crystal & space group & system & theory & result & measured \\
\hline
trigonal Li4P2S6 & P-31m & - & HSE06 & calculated bandgap energy 3.65 eV & Li4P2S6 (trigonal P321): band gap = 3.74 eV (powder, diffuse reflectance spectroscopy) \\
tetragonal CsKHfO3 (cesium potassium hafnium oxide) & I4mm & - & r2SCAN & static dielectric constant ε0 10.2 & - \\
Pb2Nd2O7 pyrochlore & - & element: Nd & r2SCAN, harmonic & RMS displacement of Nd along one axis at 298 K (r2SCAN) 0.072 Å & - \\
KMo2S4 & C2/m & - & r2SCAN & magnetic moment 0.00 Bohr magnetons per atom & - \\
tetragonal Ba4Hf3PoO12 & I4/m & - & HSE06 & ΔEf -3.02 eV per atom & - \\
triclinic PbBrCl3 & P-1 & gap: HSE06, wavelength: 589, thickness: 500 & r2SCAN+rVV10 & calculated Kane energy EP of the lowest direct interband transition 0.00 eV & - \\
AgI3 & R-3m & - & r2SCAN+rVV10 & mass per unit volume 5.31 g/cc; atomization energy per atom 1.98 eV per atom & - \\
rock-salt RbCl & Fm-3m & - & r2SCAN+rVV10 & magnetic moment 0.00 Bohr magnetons per atom & - \\
hexagonal CaHSeI & P6_3mc & - & r2SCAN+rVV10 & magnetic moment 0.00 Bohr magnetons per atom & - \\
LuNi4P2 & P42/mnm & - & r2SCAN & solar absorptance αs (flat surface) 42 %; −ε′/ε″ (633 nm) 0.27; R(633 nm) 53 %; reflectivity difference ΔR between polarisations at λ = 633 nm 9 points; ratio of the second-largest to the largest principal plasma energy 0.81; daylight transmittance at a film thickness of 10 nm 36 % & - \\
monoclinic NaBSe3 & Cc & - & r2SCAN+rVV10 & calculated bandgap energy 1.37 eV & - \\
Bi3O2SCl3 & P4mm & - & r2SCAN+rVV10, averaged at 300 K & average hole effective mass 0.20 m_0 & - \\
monoclinic Dy5S6 (dysprosium sulfide) & C2/m & - & r2SCAN, for the best-conducting or the mean polarisation & first plasmon energy Ep (best-conducting or mean polarisation) 2.22 eV & - \\
monoclinic CuScTeSe & P2_1/m & - & HSE06 & atomic volume 24.8 Å³ per atom & - \\
hexagonal HfAuAl intermetallic & P6_3mc & - & PBEsol, harmonic & gold mean force constant ⟨F⟩ calculated with PBEsol 140 N/m & - \\
PrYO2Te & P4/nmm & temperature: 300, mass of: Y, mass: 165.0 & Boltzmann equation in r2SCAN, with Y's mass set to 165 & average lattice thermal conductivity at 300 K (BTE, r2SCAN) with the atomic mass of one element changed 4.07 W/m-K; maximum directional κL at 300 K from the r2SCAN phonon Boltzmann transport equation with one element's mass modified 5.48 W/m-K; r2SCAN BTE phonon thermal conductivity κph in the direction of poorest heat conduction at 300 K, with one element assigned a different mass 1.26 W/m-K; r2SCAN-BTE phonon thermal conductivity anisotropy factor (highest/lowest direction) at 300 K after changing the atomic mass of one element 4.37; r2SCAN BTE isotope-pure κph at T = 300 K, averaged over directions, with one element assigned a different mass 4.10 W/m-K; mean relative phonon linewidth at 300 K (BTE, r2SCAN, one element's mass changed) 2.1 % & - \\
KCaH3 & Pm-3m & - & r2SCAN+rVV10 & mass per unit volume 1.57 g/cc; energy relative to the most stable decomposition products 44 meV atom⁻¹; atomization energy per atom 2.53 eV per atom & - \\
cubic LiMg2Ga intermetallic & Fm-3m & - & r2SCAN, from the optical spectrum & Drude plasma frequency 3.79 eV & - \\
monoclinic Be2AlF7 (beryllium aluminum fluoride) & P2_1 & - & r2SCAN+rVV10 & static dielectric constant ε0 3.6 & - \\
CsBrF & P4/mmm & - & r2SCAN & atomic volume 31.0 Å³ per atom & - \\
monoclinic Na2TiO3 (sodium titanium oxide) & P2_1/c & - & r2SCAN+rVV10 & ΔEf -2.68 eV per atom & Na2TiO3 (phase not stated): formation enthalpy = -1591.2 kJ/mol (298 K) \\
monoclinic Rb2Ti2O5 (rubidium titanium oxide) & C2/m & - & HSE06 & atomic volume 16.7 Å³ per atom & - \\
cubic LiMg intermetallic & Fd-3m & - & r2SCAN & hyperbolic bandwidth 0.00 eV; chroma C* 3; CIELAB L* 91; redness (a*) -3; colour coordinate b* -2; minimum ħω_p over polarizations 5.76 eV & - \\
CsRbS & Pnma & gap: HSE06, wavelength: 589, thickness: 500 & r2SCAN+rVV10 with independent particles and HSE06's gap & independent-particle electronic dielectric constant 3.66 & - \\